DFT results

We ran r2SCAN+D4 on triclinic SbAsF8 (P1) and found that its atomic volume is 15.4 Å^3/atom. In experiments on SbAsF8 (P21/m), the volume is 15.48 Å³/atom (diffraction).